crystal; space group; case; functional; result; observed
Hf3VO8; C2/m; +1% uniaxial strain along [010]; GGA-PBEsol; "lattice parameter a 9.421 Å; lattice constant b 6.339 Å; c 4.744 Å; density 8.375 g/cm^3; avg. NN distance rNN 1.992 Å; minimum first-shell distance around Hf 2.043 Å"; -
PtRu₂; C2/m; -; r²SCAN; "lattice parameter a 9.995 Å; lattice constant b 2.729 Å; c 6.421 Å; density 15.54 g/cm^3; avg. NN distance rNN 2.627 Å; β (conventional cell) 104.2 degrees"; -
Zn₂Cu₃Ca; Cmmm; -; GGA-PBE; "lattice parameter a 5.254 Å; lattice constant b 8.910 Å; c 4.130 Å; density 6.210 g/cm^3; avg. NN distance rNN 2.618 Å; minimum first-shell distance around Cu 2.523 Å"; -
Zn₂Cd₃MgTe₆; P3m1; biaxial ε∥ = +2%, (0001) plane; GGA-PBEsol; "lattice parameter a 4.562 Å; c 21.85 Å; density 5.304 g/cm^3; avg. NN distance rNN 2.744 Å; minimum first-shell distance around Cd 2.805 Å; distance from cadmium to the furthest atom in its first coordination sphere 2.811 Å"; -
AlCo₃F₁₂; Im3̄m; -; PBE+U; lattice parameter a 7.583 Å; -
Zn₅CdS₃Se₃; Cm; -; GGA-PBEsol; "lattice parameter a 14.62 Å; lattice constant b 3.930 Å; c 9.409 Å; density 4.927 g/cm^3; avg. NN distance rNN 2.367 Å; β (conventional cell) 105.6 degrees"; -
HgCuAgI₄; P222; biaxial ε∥ = -2%, (001) plane; GGA-PBE; "lattice parameter a 6.149 Å; lattice constant b 6.291 Å; c 6.695 Å; density 5.640 g/cm^3; avg. NN distance rNN 2.695 Å; minimum first-shell distance around Ag 2.856 Å"; -
cubic perovskite RbZnF3; Pm-3m; +1.5% biaxial strain in the (111) plane; GGA-PBE; "lattice parameter a 4.215 Å; density 4.612 g/cm^3; avg. NN distance rNN 2.277 Å; minimum first-shell distance around Rb 2.955 Å; distance from rubidium to the furthest atom in its first coordination sphere 3.006 Å; relative change in the (111) interplanar spacing -1.090 %"; unstrained RbZnF3 (cubic perovskite, Pm-3m): a = 4.11 Å (low-temperature phase)
NbRuPb₂O₆; P4/mmm; biaxial ε∥ = +2%, (001) plane; GGA-PBE; "lattice parameter a 4.134 Å; c 7.927 Å; density 8.634 g/cm^3; avg. NN distance rNN 2.158 Å; minimum first-shell distance around O 1.948 Å; distance from oxygen to the furthest atom in its first coordination sphere 2.067 Å"; -
FeNiGe; P63/mmc; +1.6% biaxial strain in the (11-20) plane; GGA-PBE; "lattice parameter a 4.110 Å; c 5.185 Å; density 8.351 g/cm^3; avg. NN distance rNN 2.428 Å; minimum first-shell distance around Ni 2.345 Å; distance from nickel to the furthest atom in its first coordination sphere 2.721 Å"; unstrained FeNiGe (P63/mmc): a = 4.02, c = 5.08 Å (powder XRD)
In₂Mn₂₁P₆; Fm3̄m; -; GGA-PBE; lattice parameter a 11.23 Å; -
Ag₂O₃ (silver(III) oxide); Pn3̄m; -; DFT-LDA; "lattice parameter a 4.937 Å; density 7.277 g/cm^3; avg. NN distance rNN 2.138 Å"; Ag2O3 (Fdd2): density 7.084 g/cm³
InPt₅As; P4/mmm; -; GGA-PBE; "lattice parameter a 4.059 Å; c 7.155 Å; density 16.42 g/cm^3; avg. NN distance rNN 2.637 Å"; a = 3.998, c = 7.06 Å (powder XRD)
NbTaY₃La₃O₁₄; P1; biaxial ε∥ = +1.6%, (001) plane; GGA-PBEsol; "lattice parameter a 6.604 Å; lattice constant b 6.625 Å; c 7.536 Å; density 6.351 g/cm^3; avg. NN distance rNN 2.109 Å; minimum first-shell distance around O 1.941 Å"; -
AlIn₅Pt₃; P3m1; [0001] axis strained uniaxially by -0.5%; GGA-PBEsol; "lattice parameter a 4.423 Å; c 11.07 Å; density 10.50 g/cm^3; avg. NN distance rNN 2.691 Å; minimum first-shell distance around Al 2.622 Å; distance from aluminum to the furthest atom in its first coordination sphere 2.691 Å"; -
Nb₄TiC₂N₃; R3̄m; P = 7.5 GPa; GGA-PBE; "lattice parameter a 3.093 Å; c 38.08 Å; density 7.665 g/cm^3; avg. NN distance rNN 2.182 Å; minimum first-shell distance around N 2.188 Å; distance from nitrogen to the furthest atom in its first coordination sphere 2.225 Å"; -
GeSiN₂; R3m; biaxial ε∥ = -2%, (0001) plane; PBE+D3(BJ); "lattice parameter a 2.886 Å; c 21.01 Å; density 4.231 g/cm^3; avg. NN distance rNN 1.806 Å; minimum first-shell distance around Ge 1.990 Å; distance from germanium to the furthest atom in its first coordination sphere 1.990 Å"; -
CuAu-I ordered GaInAs₂; P4̄m2; P = 6 GPa; GGA-PBEsol; "lattice parameter a 4.035 Å; c 5.749 Å; density 5.932 g/cm^3; avg. NN distance rNN 2.444 Å; minimum first-shell distance around As 2.410 Å; distance from arsenic to the furthest atom in its first coordination sphere 2.548 Å"; -
AlB5P6; P-62m; at 4 GPa; PBE+D3(BJ); "lattice parameter a 5.724 Å; c 6.265 Å; density 2.493 g/cm^3; avg. NN distance rNN 1.881 Å; minimum first-shell distance around Al 2.160 Å; distance from aluminum to the furthest atom in its first coordination sphere 2.160 Å"; -
CoRb₆Ge₂O₈; P1̄; -; PBE+U; "lattice parameter a 6.710 Å; lattice constant b 7.165 Å; c 8.062 Å"; -
Zr₂CSi; Pmmn; P = 1.5 GPa; r²SCAN; "lattice parameter a 3.319 Å; lattice constant b 5.147 Å; c 7.547 Å; density 5.732 g/cm^3; avg. NN distance rNN 2.377 Å; minimum first-shell distance around C 2.294 Å"; -
Mo₃WSe₅Te₃; P3m1; P = 8 GPa; rev-vdW-DF2; "lattice parameter a 3.300 Å; c 25.14 Å; density 8.749 g/cm^3; avg. NN distance rNN 2.562 Å; minimum first-shell distance around Mo 2.514 Å; distance from molybdenum to the furthest atom in its first coordination sphere 2.689 Å"; -
MoWSi₄; C2/m; [001] axis strained uniaxially by +3%; GGA-PBEsol; "lattice parameter a 8.459 Å; lattice constant b 3.174 Å; c 6.588 Å; density 7.993 g/cm^3; avg. NN distance rNN 2.584 Å; minimum first-shell distance around Mo 2.610 Å"; -
Al₂GaPAs₂; P3m1; -; GGA-PBE; "lattice parameter a 4.001 Å; c 9.808 Å; density 3.719 g/cm^3; avg. NN distance rNN 2.434 Å"; -
AlCuCl₂Br₂; Cm; [010] axis strained uniaxially by +2%; PBE+D3(BJ); "lattice parameter a 12.02 Å; lattice constant b 3.648 Å; c 6.516 Å; density 3.789 g/cm^3; avg. NN distance rNN 2.385 Å; minimum first-shell distance around Cl 2.250 Å"; -
HgTe; F-43m; at 3 GPa; GGA-PBE; "lattice parameter a 6.487 Å; density 7.985 g/cm^3; avg. NN distance rNN 2.809 Å; minimum first-shell distance around Hg 2.809 Å; distance from mercury to the furthest atom in its first coordination sphere 2.809 Å; relative volume change -6.923 %"; "HgTe (F-43m) at ambient pressure: density 8.17 g/cm³; HgTe (zincblende (B3), F-43m) at ambient pressure: a = 6.4 Å"
Sn₂Pd₃Ni₃; Pmm2; -; GGA-PBEsol; "lattice parameter a 4.415 Å; lattice constant b 5.560 Å; c 4.626 Å; density 10.72 g/cm^3; avg. NN distance rNN 2.626 Å"; -
RbO; P6̄2m; -; r²SCAN; "lattice parameter a 7.380 Å; c 5.350 Å; density 4.006 g/cm^3; avg. NN distance rNN 2.156 Å; minimum Rb–neighbor distance d_min 2.740 Å"; RbO (orthorhombic, Immm): density 3.65 g/cm³
Al₃Ga₅Se₆S₂; P3m1; biaxial ε∥ = -1%, (0001) plane; PBE+D3(BJ); "lattice parameter a 3.681 Å; c 32.03 Å; density 4.275 g/cm^3; avg. NN distance rNN 2.429 Å; minimum first-shell distance around Al 2.436 Å; distance from aluminum to the furthest atom in its first coordination sphere 2.563 Å"; -
SnSiO4; P2; -1.5% uniaxial strain along [010]; GGA-PBEsol; "lattice parameter a 5.771 Å; lattice constant b 5.170 Å; c 8.404 Å; density 4.229 g/cm^3; avg. NN distance rNN 1.718 Å; minimum first-shell distance around Si 1.621 Å"; -
Ni₃Co₃FePt; P4mm; biaxial ε∥ = -0.5%, (001) plane; GGA-PBE; "lattice parameter a 3.576 Å; c 7.263 Å; density 10.79 g/cm^3; avg. NN distance rNN 2.508 Å; minimum first-shell distance around Ni 2.497 Å; distance from nickel to the furthest atom in its first coordination sphere 2.617 Å"; -
hcp osmium; -; -; GGA-PBEsol; "lattice parameter a 2.730 Å; c 4.311 Å; density 22.71 g/cm^3; avg. NN distance rNN 2.670 Å; minimum first-shell distance around Os 2.670 Å; distance from osmium to the furthest atom in its first coordination sphere 2.730 Å"; a = 2.734, c = 4.32 Å (powder X-ray diffraction), density 22.57 g/cm³ (hcp, 293 K)